{"compound": "scheelite-type silver(I) perrhenate", "method": "BLYP", "computed bandgap energy [eV]": 2.00}
{"compound": "hexagonal MgGa2P2", "space_group": "#194", "method": "GGA-PBEsol", "mean density of states in a window of roughly ±0.4 eV centred on EF [states/eV per atom]": 0.082}
{"compound": "rhombohedral NiPt(11-20) slab", "space_group": "#166", "system": "6.7 Å film", "method": "GGA-PBEsol", "mean density of states in a window of roughly ±0.2 eV centred on EF [states/eV per atom]": 1.577, "spin polarization P close to the Fermi level [%]": -56.30, "maximum spin magnetic moment on a single atom [μ_B]": 0.872}
{"compound": "orthorhombic Hf2PbSi(100) slab", "space_group": "#31", "system": "7.9 Å film", "method": "r2SCAN+rVV10", "work function Φ [eV]": 3.93}
{"compound": "Zn2TeSe", "space_group": "P-4m2", "method": "GGA-PBE", "excess enthalpy over a mechanical mixture of F-43m ZnTe and F-43m ZnSe [meV per atom]": 21.99}
{"compound": "orthorhombic WRu2IrO8", "space_group": "#65", "system": "neutral O monovacancy (VO) (next to 2 Ru and 1 W), 24-atom cell, from the pure elements", "method": "LAK", "remark": "doubtful: it includes the strain energy of another functional's geometry", "E_form [eV]": 4.36}
{"compound": "inverse perovskite lithium strontium hydride", "method": "GGA-PBEsol", "lattice constant a [angstrom]": 3.758, "lab value": "a = 3.833 Å"}
{"compound": "monoclinic Ge2SSe3", "space_group": "#5", "system": "neutral Se monovacancy (VSe) (site 2 of 2), 48-atom cell", "method": "r²SCAN", "computed maximum gap around the Fermi energy [eV]": 1.494, "computed gap between the highest occupied and lowest unoccupied levels [eV]": 1.494}